## glaserite-type K1.5Na0.5CrO4, at 4.5 GPa
r²SCAN results
lattice constant a: 5.612 Å
lattice constant c: 7.296 Å
density: 3.107 g/cm³
mean distance to the nearest neighbour: 1.892 Å
shortest distance from Na to its first shell of neighbours: 2.248 Å
longest distance from Na to its first shell of neighbours: 2.248 Å
experiment: K1.5Na0.5CrO4 (hexagonal, P-3m1) at ambient pressure: density = 2.767 g/cm³; K1.5Na0.5CrO4 (P-3m1) at ambient pressure: a = 5.858, c = 7.523 Å (diffraction)

## ordered Ge0.25Si0.75 (space group R3m), at 2 GPa
GGA-PBEsol results
lattice constant a: 3.860 Å
lattice constant c: 18.90 Å
density: 3.205 g/cm³
mean distance to the nearest neighbour: 2.349 Å
shortest distance from Si to its first shell of neighbours: 2.335 Å
longest distance from Si to its first shell of neighbours: 2.391 Å

## ordered Sn0.25Ge0.5Si0.25O2 (space group P3m1)
GGA-PBEsol results
lattice constant a: 5.678 Å
lattice constant c: 9.299 Å
density: 2.686 g/cm³
mean distance to the nearest neighbour: 1.691 Å

## MgCdZn2O4 (space group Amm2), -1% uniaxial strain along [100]
GGA-PBE results
lattice constant a: 3.321 Å
lattice constant b: 8.029 Å
lattice constant c: 8.402 Å
density: 4.914 g/cm³
mean distance to the nearest neighbour: 2.012 Å
shortest distance from Zn to its first shell of neighbours: 1.992 Å

## C (space group Fd-3m), -1.5% biaxial strain in the (111) plane
GGA-PBE results
lattice constant a: 3.540 Å
density: 3.598 g/cm³
mean distance to the nearest neighbour: 1.528 Å
shortest distance from C to its first shell of neighbours: 1.528 Å
longest distance from C to its first shell of neighbours: 1.548 Å
strain normal to the (111) plane: 0.164 %
experiment: unstrained C (diamond, Fd-3m): a = 3.57 Å (natural diamond), density = 3.51 g/cm³ (type IIa)

## Mg2Zn5O7 (space group R3m), at 4 GPa
r²SCAN results
lattice constant a: 3.198 Å
lattice constant c: 54.74 Å
density: 5.008 g/cm³
mean distance to the nearest neighbour: 1.955 Å
shortest distance from O to its first shell of neighbours: 1.945 Å
longest distance from O to its first shell of neighbours: 1.964 Å

## Ga2AlP3 (space group I-4m2), +0.75% biaxial strain in the (001) plane
GGA-PBEsol results
lattice constant a: 3.883 Å
lattice constant c: 16.21 Å
density: 3.523 g/cm³
mean distance to the nearest neighbour: 2.365 Å
shortest distance from Ga to its first shell of neighbours: 2.363 Å
longest distance from Ga to its first shell of neighbours: 2.366 Å

## ordered Hf0.125Ti0.875Si (space group Cm), -1.6% uniaxial strain along [010]
r²SCAN results
lattice constant a: 10.08 Å
lattice constant b: 7.187 Å
lattice constant c: 6.611 Å
density: 5.121 g/cm³
mean distance to the nearest neighbour: 2.472 Å
shortest distance from Si to its first shell of neighbours: 2.350 Å

## InGa3Al2N6 (space group P3m1), +2% biaxial strain in the (11-20) plane
GGA-PBEsol results
lattice constant a: 3.249 Å
lattice constant c: 16.05 Å
density: 5.314 g/cm³
mean distance to the nearest neighbour: 1.955 Å
shortest distance from In to its first shell of neighbours: 2.083 Å
longest distance from In to its first shell of neighbours: 2.206 Å

## DyNiIn3 (space group Pm-3m)
GGA-PBE results
lattice constant a: 6.840 Å

## ordered W0.25Mo0.75S0.75Se1.25 (space group P3m1), -3.6% biaxial strain in the (0001) plane
PBE+D3(BJ) results
lattice constant a: 3.111 Å
lattice constant c: 25.33 Å
density: 7.530 g/cm³
mean distance to the nearest neighbour: 2.445 Å
shortest distance from S to its first shell of neighbours: 2.383 Å
longest distance from S to its first shell of neighbours: 2.393 Å

## ZnSnPAs (space group I212121), +1.5% uniaxial strain along [001]
GGA-PBEsol results
lattice constant a: 5.681 Å
lattice constant b: 5.710 Å
lattice constant c: 11.69 Å
density: 5.079 g/cm³
mean distance to the nearest neighbour: 2.432 Å
shortest distance from As to its first shell of neighbours: 2.454 Å

## CoAl2 (space group Cmmm), at 15 GPa
LDA results
lattice constant a: 3.997 Å
lattice constant b: 11.88 Å
lattice constant c: 2.853 Å
density: 5.534 g/cm³
mean distance to the nearest neighbour: 2.392 Å
shortest distance from Co to its first shell of neighbours: 2.374 Å

## GaAl2B2N5 (space group R3m)
GGA-PBE results
lattice constant a: 2.940 Å
lattice constant c: 36.07 Å
density: 3.974 g/cm³
mean distance to the nearest neighbour: 1.713 Å
shortest distance from B to its first shell of neighbours: 1.522 Å
longest distance from B to its first shell of neighbours: 1.528 Å

## LaZnSn (space group Ima2), +1.6% uniaxial strain along [010]
GGA-PBEsol results
lattice constant a: 4.708 Å
lattice constant b: 8.154 Å
lattice constant c: 7.852 Å
density: 7.117 g/cm³
mean distance to the nearest neighbour: 2.832 Å
shortest distance from Zn to its first shell of neighbours: 2.564 Å

## sodium metaniobate (NaNbO3) (space group R3m), +1.5% biaxial strain in the (0001) plane
GGA-PBE results
lattice constant a: 5.716 Å
lattice constant c: 6.887 Å
density: 4.189 g/cm³
shortest distance from O to its first shell of neighbours: 1.894 Å
longest distance from O to its first shell of neighbours: 2.144 Å
strain normal to the (0001) plane: -1.168 %
experiment: unstrained NaNbO3 (orthorhombic, Pbcm): density = 4.55 g/cm³

## HfIr2NiSi4 (space group Pm)
GGA-PBE results
lattice constant a: 5.007 Å
lattice constant b: 3.760 Å
lattice constant c: 6.371 Å
density: 10.32 g/cm³
mean distance to the nearest neighbour: 2.389 Å
β of the conventional cell: 99.92 °

## NbMoCo6 (space group P-6m2), -0.75% uniaxial strain along [0001]
GGA-PBE results
lattice constant a: 5.142 Å
lattice constant c: 4.085 Å
density: 9.631 g/cm³
mean distance to the nearest neighbour: 2.489 Å
shortest distance from Co to its first shell of neighbours: 2.438 Å
longest distance from Co to its first shell of neighbours: 2.703 Å

## Cu3V2CoO6 (space group C2)
PBE+U results
lattice constant a: 5.337 Å
lattice constant b: 9.161 Å
lattice constant c: 6.026 Å
β of the conventional cell: 107.0 °

## dicesium trisulfide (Cs2S3) (space group Cmc21), -1% biaxial strain in the (010) plane
GGA-PBEsol results
lattice constant a: 7.488 Å
lattice constant b: 11.09 Å
lattice constant c: 7.855 Å
density: 3.686 g/cm³
mean distance to the nearest neighbour: 2.606 Å
shortest distance from S to its first shell of neighbours: 2.090 Å
experiment: Cs2S3 (Cmc21): a = 7.712, b = 10.939, c = 8.111 Å (diffraction, on the paper's own axes); unstrained Cs2S3 (Cmc21): density = 3.47 g/cm³

## AuPbO2 (space group P63/mmc)
GGA-PBE results
lattice constant a: 3.757 Å
lattice constant c: 12.44 Å
density: 9.524 g/cm³
mean distance to the nearest neighbour: 2.107 Å
shortest distance from O to its first shell of neighbours: 1.997 Å
longest distance from O to its first shell of neighbours: 1.997 Å

## In4Ga2P3As3 (space group Cm)
GGA-PBEsol results
lattice constant a: 18.05 Å
lattice constant b: 4.114 Å
lattice constant c: 8.264 Å
density: 5.096 g/cm³
mean distance to the nearest neighbour: 2.490 Å
β of the conventional cell: 103.2 °

## Fe3CoNi (space group Fmm2)
GGA-PBEsol results
lattice constant a: 2.840 Å
lattice constant b: 3.928 Å
lattice constant c: 19.55 Å
density: 8.686 g/cm³
mean distance to the nearest neighbour: 2.411 Å
shortest distance from Co to its first shell of neighbours: 2.410 Å

## Ni9Ga3C (space group P4/mmm)
GGA-PBE results
lattice constant a: 3.720 Å
lattice constant c: 10.61 Å
density: 8.481 g/cm³
mean distance to the nearest neighbour: 2.246 Å

## aluminium antimonide (AlSb)
LDA results
lattice constant a: 6.130 Å
density: 4.290 g/cm³
mean distance to the nearest neighbour: 2.654 Å
shortest distance from Sb to its first shell of neighbours: 2.654 Å
longest distance from Sb to its first shell of neighbours: 2.654 Å
experiment: a = 6.13 Å (single crystal, 300 K), density = 4.2176 g/cm³ (289 K, specific gravity 16/4 C)

## BiSbGa2Te6 (space group Pm), -1.5% uniaxial strain along [010]
PBE+D3(BJ) results
lattice constant a: 7.287 Å
lattice constant b: 4.053 Å
lattice constant c: 10.08 Å
density: 7.089 g/cm³
mean distance to the nearest neighbour: 2.878 Å
shortest distance from Te to its first shell of neighbours: 2.774 Å

## LiZrIr2 (space group Fm-3m), at 2 GPa
r²SCAN results
lattice constant a: 6.234 Å
density: 13.23 g/cm³
mean distance to the nearest neighbour: 2.700 Å
mean distance from the Ir site to its 8 nearest neighbours: 2.700 Å

## W4N3 (space group I4/mmm), at 2 GPa
r²SCAN results
lattice constant a: 4.237 Å
lattice constant c: 8.654 Å
density: 16.62 g/cm³
mean distance to the nearest neighbour: 2.127 Å
shortest distance from N to its first shell of neighbours: 2.118 Å
longest distance from N to its first shell of neighbours: 2.163 Å

## Mg4H2O5 (space group P-3m1), +1.5% uniaxial strain along [1-100]
PBE+D3(BJ) results
lattice constant a: 3.060 Å
lattice constant c: 11.90 Å
density: 3.113 g/cm³
mean distance to the nearest neighbour: 1.694 Å
shortest distance from Mg to its first shell of neighbours: 2.050 Å
longest distance from Mg to its first shell of neighbours: 2.160 Å

## PdPtNi2O4 (space group C2/m), -1.2% biaxial strain in the (100) plane
LDA results
lattice constant a: 11.99 Å
lattice constant b: 2.778 Å
lattice constant c: 4.842 Å
density: 10.03 g/cm³
mean distance to the nearest neighbour: 1.912 Å
shortest distance from Pd to its first shell of neighbours: 1.972 Å

## YLuAl2O6 (space group I-42m), at 10 GPa
GGA-PBE results
lattice constant a: 5.129 Å
lattice constant c: 7.355 Å
density: 7.104 g/cm³
mean distance to the nearest neighbour: 1.941 Å
shortest distance from Al to its first shell of neighbours: 1.839 Å
longest distance from Al to its first shell of neighbours: 1.870 Å

## BaPbSn2O6 (space group Pmm2)
GGA-PBEsol results
lattice constant a: 4.121 Å
lattice constant b: 8.219 Å
lattice constant c: 4.122 Å
density: 8.063 g/cm³
mean distance to the nearest neighbour: 2.181 Å